We ran MACE-MPA-0 (machine-learned potential) on ordered Mg0.5Zn0.5O (Cm) and found that its volume is 12 Å³/atom.

When ordered Sn0.5Ge0.5O2 (I-4) is calculated with optB86b-vdW, the volume is 18 Å³/atom.

When Sr2La2NiW2O12 (R-3m) (at 20 GPa) is calculated with DFT (PBEsol), the volume is 11 Å³/atom.

When Bi2S2Se (R-3m) is calculated with optB88-vdW, the volume is 28 Å³/atom.

When ZrTi2SnS8 (P2) is calculated with r2SCAN+D3(BJ), the volume is 21 Å³/atom.

We ran rev-vdW-DF2 on MoTiSe4 (C2/m) and found that its volume is 21 Å³/atom.

When wolframite-type MnMoO4 (-1.5% biaxial strain in the (001) plane) is calculated with MS-PBEl, the volume is 11 Å³/atom. In the lab, unstrained MnMoO4 (C2/m) shows a volume of 14.23 Å³/atom (diffraction).

We ran PET-OMat-S (machine-learned potential) on FeCo4Cu3 (Pmmm) (+2% biaxial strain in the (100) plane) and found that its volume is 11 Å³/atom.

We ran vdW-DF-cx on vacancy-ordered double perovskite Rb2TeBr6 (Fm-3m) and found that its volume is 35 Å³/atom.

We ran HSE06+D3 on C18H10Cl2O2S2 (P-1) (at 4 GPa) and found that its volume is 10 Å³/atom. In the lab, C18H10Cl2O2S2 (P-1) at ambient pressure shows a volume of 11.20 Å³/atom (130 K, diffraction).

When orthorhombic SrMoO3 (+1.5% uniaxial strain along [001]) is calculated with DFT (PBEsol), the volume is 12 Å³/atom.

When Eu2H3Cl (P-3m1) (+2.4% biaxial strain in the (0001) plane) is calculated with HISS, the volume is 17 Å³/atom.

We ran PBE+U on Gd2Pd3Pb2 (Pbam) and found that its volume is 23 Å³/atom.

When TiGaBr6 (R-3) is calculated with SevenNet-l3i5 (machine-learned potential), the volume is 28 Å³/atom.

We ran SevenNet-0 (machine-learned potential) on InCoSb (F-43m) and found that its volume is 20 Å³/atom.

When Cs2AuH5 (I4mm) (-1% biaxial strain in the (001) plane) is calculated with hybrid DFT (HSE06), the volume is 23 Å³/atom.